DFT results

Formula, Symmetry, Case, experiment, Method, Remark, Result
I5Nb, P-1, -, I5Nb (phase not stated): band gap = 1.0 eV, r2SCAN+rVV10, -, computed electronic band gap 0.87 eV
rock salt BrNa, -, -, "shear modulus = 11.6 GPa, Young's modulus = 28 GPa (cubic, 293 K, polycrystal average from single-crystal data), Poisson's ratio = 0.267 (rock salt, 300 K, Hill average of single-crystal constants, ultrasonic pulse), C11 = 40.37 GPa (NaCl type, single crystal, 298 K, adiabatic), C12 = 9.86 GPa (NaCl structure, single crystal, 4.2 K, adiabatic)", r2SCAN0, -, modulus of elasticity in shear (isotropic) 13.6 GPa; orientation-averaged Young's modulus 33.9 GPa; isotropic Poisson's ratio 0.246; elastic stiffness constant C11 47.0 GPa; elastic stiffness constant C12 9.8 GPa; elastic stiffness constant C13 9.8 GPa
spherocobaltite (CCoO3), -, -, formation enthalpy = -713 kJ/mol (298 K), vdW-DF3-opt2, -, ΔEf -1.22 eV/atom
spinel Cr2HgS4, -, -, "optical gap = 1.4 eV (spinel, 298 K)", BEEF-vdW, -, computed electronic band gap 0.11 eV
Mn2Mo3O8, P63mc, after r2SCAN+U structural relaxation, -, r2SCAN0, -, computed electronic band gap 3.62 eV
Cl4Cs2Hg, Pnma, -, -, r²SCAN, -, elastic stiffness constant C44 1.2 GPa
BaMn2As2, I4/mmm, -, "a = 4.168, c = 13.468 Å (tetragonal ThCr2Si2-type, 300 K, neutron powder diffraction)", PBE+D3, -, unit-cell parameter a 4.035 Å; cell length c 13.089 Å
SrBi2O6, P-31m, on the r2SCAN structure, optical gap = 1.93 eV (diffuse reflectance), "G0W0 and the Bethe-Salpeter equation, for the lowest exciton, which may be dark or indirect", "estimated for the indirect exciton, with the direct one at 2.94 eV", computed optical band gap 2.71 eV
CeSn3, Pm-3m, -, -, r2SCAN+rVV10, -, energy required to separate the solid into free neutral atoms 4.26 eV/atom
InKS2, C2/c, -, -, PBE, -, ΔEf -0.96 eV/atom
trirutile NiO6Ta2, -, after r2SCAN+U structural relaxation, "ordered moment = 1.6 μB (for Ni, 1.5 K, neutron powder diffraction)", PBEsol with its own U and V, -, m_spin(Ni) 1.72 μ_B
antifluorite Mg2Ge, Fm-3m, -, band gap = 0.54 eV (polycrystal), PBE+D3, -, computed electronic band gap 0.12 eV
chalcopyrite CuGaS2, I-42d, -, "refractive index = 2.67 (chalcopyrite), size of the birefringence = 0.0057 (ne < no)", B3LYP, "of the electrons alone, at long wavelengths", RI 2.54; Δn 0.000137
alpha-Zn3P2, P42/nmc, -, "a = 8.09, c = 11.45 Å (tetragonal)", SCAN, -, unit-cell parameter a 8.000 Å; cell length c 11.282 Å
rock salt EuS, Fm-3m, -, "zone-centre LO phonon = 278 cm⁻¹ (cubic, 2 K, IR measurement)", PBE, "the same as its TO mode, since it is a metal in this method", ωLO(q → 0) 196 cm⁻¹
In2Na2S6Si, Cc, -, band gap = 3.27 eV (monoclinic), PBE0, -, computed electronic band gap 4.20 eV
tetragonal BaC2, I4/mmm, -, -, LAK, -, atomic volume 23.6 Å³ per atom
RhGa3, P42/mnm, -, RhGa3 (Cmc21): volume = 15.56 Å³/atom (diffraction), rev-vdW-DF2, -, atomic volume 17.7 Å³ per atom
tetragonal Na3PS4, P-421c, -, -, rVV10, -, ΔEf -0.95 eV/atom
CeS, Fm-3m, -, -, MS2, -, elastic stiffness constant C33 209 GPa; elastic stiffness constant C44 26.1 GPa; elastic stiffness constant C66 26.1 GPa
rock salt CNb, Fm-3m, -, "C44 = 150 GPa (rock salt, single crystal)", r2SCAN+rVV10, -, elastic stiffness constant C33 694 GPa; elastic stiffness constant C44 183 GPa; elastic stiffness constant C66 183 GPa
Ta2AlC MAX phase, P63/mmc, -, -, OFR2, without LO-TO splitting, top zone-centre optical mode 663 cm⁻¹
CeRh3, Pm-3m, -, -, r2SCANh, -, magnetic moment per atom 0.00 Bohr magnetons per atom
GdPt2, Fd-3m, -, volume = 18.54 Å³/atom (diffraction), r2SCAN+D3, -, atomic volume 18.6 Å³ per atom
orthorhombic perovskite O3PbSr, -, -, volume = 14.54 Å³/atom (diffraction), r2SCANh, -, atomic volume 14.6 Å³ per atom
triphylite (FeLiO4P), -, -, -, PBE0, -, computed electronic band gap 4.95 eV
tetragonal Fe2B, I4/mcm, -, "ordered moment = 1.9 μB (tetragonal CuAl2-type, for Fe)", r2SCANh, -, m_spin(Fe) 2.66 μ_B
tellurantimony (Sb2Te3), -, -, cohesive energy = 2.53 eV per atom (heats of formation), r2SCAN+rVV10, -, energy required to separate the solid into free neutral atoms 2.75 eV/atom
CuP2, P21/c, -, "a = 5.8, b = 4.806, c = 7.526 Å (X-ray diffraction, on the paper's own axes)", rVV10, -, unit-cell parameter a 5.826 Å; unit-cell parameter b 4.880 Å; cell length c 7.639 Å; β angle 112.21 degrees
delafossite CuGaO2, R-3m, -, -, r2SCAN+rVV10, -, maximum phonon frequency at Γ with the non-analytical term correction 764 cm⁻¹
Pb3Bi2S6, Cmcm, -, -, HSE06, it relaxed far from the starting structure, computed minimum direct energy gap 1.20 eV
hcp Y, P63/mmc, -, "C33 = 76.9 GPa (hexagonal, single crystal, 298 K, adiabatic), C44 = 24.31 GPa (hcp, single crystal, 300 K), C66 = 24.7 GPa", BLYP, -, elastic stiffness constant C33 75.8 GPa; elastic stiffness constant C44 23.1 GPa; elastic stiffness constant C66 23.9 GPa